- GaCs3F6 (No. 139): HSE06 calculated smallest direct gap 7.797 eV, median optical excitation energy 15.43 eV
- Ga3LiCa (No. 119): PBEsol near-Fermi-level density of states (DOS, window half-width ≈ 0.2 eV) 0.355 states/eV per atom
- C6H3I3 (P212121): rev-vdW-DF2 average electron effective mass 1.27 m_0
- SnLa2MgO6 (No. 148): PBEsol average electron effective mass 0.69 m_0
- Ni2SiSe4 (No. 227): WC near-Fermi-level density of states (DOS, window half-width ≈ 0.4 eV) 0.593 states/eV per atom
- HfMoSn2Se8 (C2/m), -1.5% biaxial strain in the (010) plane: r²SCAN+rVV10 near-Fermi-level density of states (DOS, window half-width ≈ 0.4 eV) 0.366 states/eV per atom, spin polarization P close to the Fermi level 43.04 %, largest on-site spin moment 1.725 μ_B, strain energy per atom 2.970 meV atom⁻¹, average in-plane stress (tensile positive) -1.266 GPa
- AlAuPdHf (No. 216): HSE06 near-Fermi-level density of states (DOS, window half-width ≈ 0.2 eV) 0.330 states/eV per atom, mean magnitude of the group velocity on the Fermi surface 7.388 10⁵ m/s, modulus of rigidity (Hill average) 17.74 GPa, VRH Young's modulus 51.32 GPa, stiffness matrix element C11 174.9 GPa, stiffness matrix element C12 152.5 GPa
- Zn2Cd2MgO5 (No. 1), P1 order: r²SCAN (remark: doubtful) mh* (harmonic average over directions) 0.586 m_0
- Fe4USi4 (No. 87), +1.2% biaxial strain in the (001) plane: PBEsol (remark: not the ground state; doubtful) d_min(U–first shell) 3.028 Å
- Ta2WFe (P4/mmm), spins alternating (110) planes: HSE06 (remark: doubtful: it includes the strain energy of another functional's geometry) ΔE relative to the FM-initialized calculation 297.6 meV per Fe atom
- B20 AlPt, +1.5% uniaxial strain along [110], other dimensions held: PBEsol near-Fermi-level density of states (DOS, window half-width ≈ 0.2 eV) 0.208 states/eV per atom, strain energy per atom 3.047 meV atom⁻¹, uniaxial tensile stress (negative in compression) 4.359 GPa
- CuTlSe (No. 194): r²SCAN (remark: doubtful: two programs disagree under PBEsol) c lattice constant 9.731 Å
- Sn8Au2Pd3Cu (No. 6): PET-OMat-S (machine-learned potential) average volume per atom 22 Å^3/atom
- B2 FeRh, on the lattice of RhGa: TM magnetic moment 2.1 μB per atom [measured: unstrained FeRh (CsCl-type, Pm-3m): saturation moment per atom = 1.85 μB (polycrystal, 52.0 at.% Rh; high-temperature ferromagnetic phase, extrapolated to 0 K, magnetization)]
- Hf6TaZr (No. 38): MACE-MPA-0 (machine-learned potential) (remark: doubtful: it relaxed to a cell whose proportions differ from the given one's by over 8%) minimum optical phonon frequency ω_min at the Γ point (imaginary modes negative) -31.50 1/cm
- W4CoGaS8 (F-43m), on the lattice of Cr4CoGaS8: r²SCAN calculated energy gap 0.0 eV
- HNiSe2 (No. 31): BEEF-vdW near-Fermi-level density of states (DOS, window half-width ≈ 0.2 eV) 0.262 states/eV per atom
- TaTi2S2Se4 (P3m1): rev-vdW-DF2 near-Fermi-level density of states (DOS, window half-width ≈ 0.2 eV) 0.422 states/eV per atom
- In2AlTeSe2 (Cm), -3% biaxial strain in the (001) plane: LDA calculated energy gap 1.3 eV
- Co2GaGe (Fm-3m): PBEsol minimum optical phonon frequency ω_min at the Γ point (imaginary modes negative) 189.3 1/cm
- Cs2CrBr6 (Fm-3m), +1% uniaxial strain along [110]: PBEsol near-Fermi-level density of states (DOS, window half-width ≈ 0.2 eV) 1.177 states/eV per atom, spin polarization P close to the Fermi level 67.55 %, largest on-site spin moment 2.195 μ_B, strain energy per atom 0.111 meV atom⁻¹, uniaxial tensile stress (negative in compression) 0.111 GPa
- SnMo4V (No. 65), at 1.5 GPa: r²SCAN average volume per atom 16 Å^3/atom
- M'-TaLuO4 (No. 13), +1.5% biaxial strain in the (010) plane: r²SCAN average volume per atom 12 Å^3/atom [measured: unstrained TaLuO4 (P2/c): volume = 11.92 Å³/atom (diffraction)]
- In2YLaO6 (No. 123): r²SCAN D_calc 6.597 g/cc, mean nearest-neighbour distance 2.221 Å, a 4.115 Å, c lattice constant 8.227 Å, average nearest-neighbor distance at the 6-coordinate In site 2.057 Å